Formula  Space group  Case  Theory  Remark  Result  measured
wurtzite ZnO containing 4.17 at.% cobalt relative to total cations  -  zero external stress, random alloy modelled by one Zn46Co2O48 SQS  DFT (PBEsol)  not checked against measurements  a lattice parameter 3.228 Å; c-axis lattice parameter 5.214 Å  -
polar o-HfO2 with 6.25% of the cations replaced by Li and 4.69% of the O sites left vacant as compensation  -  zero external stress, random alloy modelled by one Hf30Li2O61 SQS  DFT (r2SCAN)  not checked against measurements  a lattice parameter 5.216 Å; lattice constant b 5.037 Å; c-axis lattice parameter 5.087 Å  -
Sr-deficient perovskite SrHfO3 with 1 Sr-site vacancy and 2 Sr-site Nd per 8 f.u.  -  cell relaxed to zero stress, most favorable configuration found, in space group Pm, pseudocubic coordinate system with a ≤ b ≤ c  DFT (PBEsol)  not checked against measurements  unit cell parameter a 4.036 Å; lattice parameter b 4.053 Å; c-axis lattice constant 4.067 Å; V_cell/Z 66.51 Å3; average cation–anion–cation bond angle between linked octahedra 154.5 degrees; largest departure of a unit-cell angle from 90° 0.7 degrees  -
(Ca, Zr) co-doped layered hexagonal GaN with 8.33% Ca and 8.33% Zr on the cation sites, layers held flat  -  pinned to the wurtzite polymorph's (0001) surface mesh, biaxial in-plane strain of +2%, cation disorder from a single Ga40Ca4Zr4N48 SQS  DFT-LDA  not checked against measurements  a lattice parameter 3.304 Å; c-axis lattice parameter 4.781 Å  -
perovskite cell of 8 BaZrO3 units with 2 of its zirconium atoms replaced by tin  -  one quasi-random cell, stress-free, space group Cmcm, pseudocubic axes a ≤ b ≤ c  DFT-LDA  not checked against measurements  unit cell parameter a 4.129 Å; lattice parameter b 4.129 Å; c-axis lattice constant 4.134 Å; V_cell/Z 70.50 Å3; average cation–anion–cation bond angle between linked octahedra 172.2 degrees; largest departure of a unit-cell angle from 90° 0.1 degrees  -
layered hexagonal (held flat) GaN with Li on 8.33% of the cation sites and Si on 16.7% of the cation sites  -  stress-free, one quasi-random Ga36Si8Li4N48 cell  DFT-LDA  not checked against measurements  a lattice parameter 3.254 Å; c-axis lattice parameter 4.526 Å  -
(Ca, Ti) co-doped layered hexagonal AlN with 16.7% Ca and 16.7% Ti on the cation sites, layers held flat  -  pinned to the wurtzite polymorph's (0001) surface mesh, biaxial in-plane strain of 0%, cation disorder from a single Al32Ca8Ti8N48 SQS  r2SCAN+rVV10  not checked against measurements  a lattice parameter 3.250 Å; c-axis lattice parameter 4.542 Å  -
CoPtO2  R-3m  -  RPBE  -  unit-cell parameter a 2.8807 Å; c-axis lattice parameter 18.0093 Å  a = 2.823, c = 17.808 Å (delafossite, hexagonal setting, powder XRD)
zincblende AlN with 4.17% of the anion sites occupied by As  -  Al48N46As2 periodic cell, no epitaxial constraint, relaxed lattice  r2SCAN+rVV10  not checked against measurements  a lattice parameter 4.416 Å  -
rock-salt AlN co-doped with 8.33 at.% Sr and 8.33 at.% Ti (cation basis)  -  zero external stress, random alloy modelled by one Al40Sr4Ti4N48 SQS  DFT (r2SCAN)  not checked against measurements  a lattice parameter 4.199 Å  -
(Ga, Lu) co-doped layered hexagonal AlN with 8.33% Ga and 8.33% Lu on the cation sites, layers held flat  -  zero external stress, random alloy modelled by one Al40Ga4Lu4N48 SQS  DFT (PBEsol)  not checked against measurements  a lattice parameter 3.357 Å; c-axis lattice parameter 4.243 Å  -
ScN (scandium nitride)  Fm-3m, No. 225  -  DFT (r2SCAN)  -  unit-cell parameter a 4.497 Å  a = 4.44 Å (diffraction)
HfO2:(Al,H) in the polar Pca2₁ phase, 6.25% cation-site Al and 3.12% anion-site H  -  zero external stress, random alloy modelled by one Hf30Al2O62H2 SQS  hybrid DFT (HSE06)  not checked against measurements  a lattice parameter 5.247 Å; lattice constant b 5.005 Å; c-axis lattice parameter 5.025 Å  -
TiO2 in the rutile structure with Ti partially replaced by Ga and W (2 and 1, respectively, in 16 formula units)  -  most stable configuration found, relaxed to zero stress, Fmm2, undistorted rutile cell axes a ≤ b  r2SCAN+rVV10  not checked against measurements  unit cell parameter a 4.589 Å; lattice parameter b 4.589 Å; c-axis lattice constant 2.953 Å; V_cell/Z 31.10 Å3; largest departure of a unit-cell angle from 90° 0.3 degrees  -
perovskite BaTiO3 with 2 La for Ba and 2 Sc for Ti in 8 formula units  -  one quasi-random cell, stress-free, space group Cm, pseudocubic axes a ≤ b ≤ c  DFT-LDA  not checked against measurements  unit cell parameter a 3.953 Å; lattice parameter b 3.965 Å; c-axis lattice constant 3.965 Å; V_cell/Z 62.13 Å3; average cation–anion–cation bond angle between linked octahedra 172.4 degrees; largest departure of a unit-cell angle from 90° 0.3 degrees  -
B3-type ZnO with cation-site occupancies of 25% Li and 25% Ga  -  zero external stress, random alloy modelled by one Zn24Li12Ga12O48 SQS  DFT-LDA  not checked against measurements  a lattice parameter 4.432 Å  -